Task: estimate the DFT-r2SCAN result for SrSn3 [R-3m].
Answer: ρ_calc 5.43 g/cc, formation energy with respect to competing phases 33 meV per atom and density of states at the Fermi level 0.09 per eV per atom

Q: What does r2SCAN+rVV10 give for TlAg3In2S6 [C222]?
A: The modulus of rigidity (G) is 13 GPa and the tensile modulus is 36 GPa.

Q: What does DFT-r2SCAN give for In3Se4 [C2/m]?
A: The total magnetic moment per atom is 0.00 μB/atom.

When RuB2 (Pmmn) is measured, the band gap is 0 eV (a metal, no gap).
Q: What does DFT-r2SCAN give for orthorhombic RuB2?
A: The computed band gap is 0.00 eV.

Task: estimate the Boltzmann equation in r2SCAN+rVV10 result for Tl2Sn2S3 [C2/c] (temperature: 300).
Answer: r2SCAN Boltzmann-equation mean phonon linewidth relative to frequency at 300 K 9.31 %

Task: estimate the DFT-r2SCAN result for Pt5Si3 [Fmmm].
Answer: ρ_calc 13.98 g/cc, formation energy with respect to competing phases 79 meV per atom, E_coh per atom 5.97 eV/atom and density of states at the Fermi level 0.24 per eV per atom

Q: What does DFT-HSE06 give for ZnGe2Se [Pmn2_1]?
A: The V/N is 23.4 A^3/atom.

Q: What does DFT-r2SCAN give for TiNiPd2 [Cmcm]?
A: The incompressibility is 201 GPa.